First-principles data

NiTa$_{2}$ZrSi$_{4}$ (Pm) was studied in r²SCAN, where its ρ equals 8.294 g cm⁻³, its nearest-neighbor distance averaged over all atoms equals 2.413 Å, its lattice parameter along the a axis equals 4.902 Å, its unit cell dimension b equals 3.681 Å, its cell length c equals 7.028 Å and its lattice parameter β (conventional cell) equals 99.85 °.
Pb$_{2}$SeS (P4/mmm) (superlattice with 3/3 periodicity) was studied in LDA, where its computed bandgap equals 0.0 eV. Experimentally, PbS0.5Se0.5 (alloy, Fm-3m) has a band gap of 0.33 eV (300 K).
Within HSE06+D3(BJ), TlLiBr$_{4}$ (C2/m) is found to have a computed bandgap of 2.4 eV.
Within r²SCAN, D03 W$_{3}$Ta is found to have a N(E) within ~0.4 eV of E$_{F}$ of 0.386 states/eV per atom.